| compound | space group | system | method | remark | volume per atom [Å³ per atom] | experimental value |
|---|---|---|---|---|---|---|
| HgSnAsSb | No. 160 | - | PET-OMat-S (machine-learned potential) | - | 33.2 | - |
| 2H-gallium monoarsenide | - | - | PET-OMat-S (machine-learned potential) | - | 23.8 | GaAs (F-43m): volume = 22.59 Å³/atom (diffraction) |
| Ag3Cu | No. 221 | - | PET-OMAD-S (machine-learned potential) | - | 15.4 | - |
| zirconium(III) nitride | No. 189 | (0001) in-plane biaxial strain of +2.4% | DFT-PBEsol | - | 13.4 | unstrained ZrN (Fm-3m): volume = 11.99 Å³/atom (diffraction) |
| Ca2ZnNi2 | No. 71 | - | DFT (LDA) | - | 17.6 | - |
| AuInSn | Pmn21 | - | MACE-MPA-0 (machine-learned potential) | - | 25.4 | - |
| monoclinic lanthanum orthoniobate | - | - | DFT (r2SCAN) | doubtful | 14.1 | volume = 13.85 Å³/atom (diffraction) |
| CuScSe2 | No. 122 | - | hybrid DFT (HSE06) | - | 24.7 | - |
| Rb2ThPbSeS3 | No. 6 | - | SevenNet-0 (machine-learned potential) | - | 31.9 | - |
| ScAuZnAl | No. 216 | - | hybrid DFT (HSE06) | - | 17.0 | - |
| In4AsN3 | Pm-3m | - | SevenNet-0 (machine-learned potential) | - | 16.8 | - |
| InGaTe2 | No. 8 | - | DFT (LDA) | - | 28.0 | - |
| vacancy-ordered double perovskite rubidium hexabromoplatinate(IV) | - | - | CHGNet 0.3.0 (machine-learned potential) | - | 33.4 | - |
| InMoO4F | No. 12 | +1.5% uniaxial deformation along [001] | DFT-PBEsol | - | 17.6 | - |
| BaSrScSbO6 | No. 8 | - | DFT (r2SCAN) | - | 13.5 | - |
| Si2GeO6 | No. 9 | - | MACE-MPA-0 (machine-learned potential) | - | 13.9 | - |